HISS run on ZrCo5Al2 (R-3m), fixed VCo5Al2 cell (remark: doubtful: the cell isn't fully relaxed) finished: magnetic moment = 0.56 μB per atom
r2SCAN+SOC run on Nb4Co3Ni3Cu2 (Pm) finished: N(E) within ~0.4 eV of EF = 1.177 states/eV per atom
PBEsol run on NpSi2 (C2/c), +1.2% [010] uniaxial strain finished: calculated band gap = 0.00 eV
GFN1-xTB (tight binding) run on MgBe3Se4 (P-43m) finished: mean atomic volume = 18.6 Å^3/atom
PBEsol run on TiAlB4 (P6/mmm), +1.5% biaxial strain in the (11-20) plane finished: mean atomic volume = 8.7 Å^3/atom
HSE06 run on B1 SrO, ε_biax = +3% in the (110) plane, all other strains zero finished: average electron effective mass = 0.52 mₑ [experimental value: unstrained SrO (Fm-3m): electron mass = 0.77 m_e (polaron, Hall mobility)]
PET-OMat-S (machine-learned potential) run on MgCu4Sn-type MgYNi4 finished: mean atomic volume = 14.2 Å^3/atom
PBEsol run on YFe2NiGa4 (R-3m) finished: mean atomic volume = 14.6 Å^3/atom
r2SCAN run on IrSnTe4 (C2) finished: mass density = 8.042 g/cm^3, mean nearest-neighbour (NN) spacing = 2.745 Å, unit-cell edge length a = 14.34 Å, unit-cell parameter b = 8.262 Å, c-axis length = 13.49 Å, lattice parameter β (conventional cell) = 121.9 °
r2SCAN run on ScAuIn5 (P4/mmm) finished: mean atomic volume = 23.4 Å^3/atom
r2SCAN run on PdO2F (C2221), biaxially strained by -3% in the (010) plane finished: N(E) within ~0.2 eV of EF = 0.453 states/eV per atom, strain energy = 10.93 meV/atom, mean in-plane stress σ∥ (positive = tensile) = -5.439 GPa
AM05 run on TaMnNiRh (I-4m2), +1.5% [001] uniaxial strain finished: N(E) within ~0.4 eV of EF = 0.856 states/eV per atom, maximum atom-resolved spin moment = 2.309 μB
SCAN+rVV10 run on Pt2AgCu2 (I4mm) finished: calculated band gap = 0.00 eV
LDA run on CsMg4SbBi2 (P4/mmm) finished: Debye temperature derived from elastic moduli = 197.4 K
PBEsol+U run on Ca2VO4 (I-42d), spin-unpolarized (remark: doubtful: it includes the strain energy of another functional's geometry) finished: energy relative to the ferromagnetically initialized configuration = 688.7 meV per V atom
PBEsol+SOC run on FeCo3 (Pm-3m) finished: magnetic moment = 1.79 μB per atom
vdW-DF2 run on Sc2FeZn4Ge2 (I4/mmm) finished: N(E) within ~0.2 eV of EF = 0.380 states/eV per atom, DOS spin polarization near EF = -13.49 %, maximum atom-resolved spin moment = 2.312 μB
r2SCAN run on Ir3RuO8 (Immm), +3% [100] uniaxial strain, lateral dimensions fixed finished: calculated band gap = 0.00 eV
PET-MAD-S 1.6 (machine-learned potential) run on Mg2Ge2NSb3 (C2) finished: bulk modulus = 52 GPa
MACE-MPA-0 (machine-learned potential) run on Ti2SiWC4 (P3m1) finished: bulk modulus = 179 GPa
PBEsol run on BaAg2Ga3 (P6/mmm) finished: E_form = -0.31 eV/atom
r2SCAN0 run on Mg3Hg3S4Se2 (P3m1) finished: calculated band gap = 2.06 eV
PBEsol run on rutile CrO2 (remark: not the ground state) finished: mean atomic volume = 9.3 Å^3/atom [experimental value: volume = 9.50 Å³/atom (diffraction)]
SevenNet-0 (machine-learned potential) run on MnNi2 (Cm) finished: bulk modulus = 151 GPa
r2SCAN run on Rb3KZn2Pb2 (Pm), -1.5% biaxial strain in the (001) plane finished: direction-averaged hole mass mh (harmonic mean) = 1.218 mₑ, strain energy = 0.759 meV/atom, mean in-plane stress σ∥ (positive = tensile) = -0.168 GPa
r2SCAN-L run on AsO2 (Pmna), under 4.5 GPa pressure finished: calculated band gap = 0.00 eV
r2SCAN+SOC run on MoB (I41/amd), under 4 GPa pressure finished: mean atomic volume = 10.2 Å^3/atom [experimental value: MoB (I41/amd) at ambient pressure: volume = 10.23 Å³/atom (diffraction)]
r2SCAN run on Na2CuSbS4 (Amm2), biaxially strained by +3% in the (001) plane finished: mean in-plane stress σ∥ (positive = tensile) = 0.981 GPa
PET-MAD-S 1.6 (machine-learned potential) run on TiNbZn4 (F-43m), biaxially strained by -1.5% in the (001) plane finished: strain energy = 5.775 meV/atom, mean in-plane stress σ∥ (positive = tensile) = -4.284 GPa
r2SCAN run on Mg4Ag2Au4InGa (P2/m) finished: mean atomic volume = 17.9 Å^3/atom
PET-MAD-S 1.6 (machine-learned potential) run on Rb2MgGeS4 (I-42m) finished: bulk modulus = 27 GPa
MACE-MPA-0 (machine-learned potential) run on Ca3Al3Si2NbO14 (P321) (remark: without LO-TO splitting) finished: ω_max(Γ) = 946 cm^-1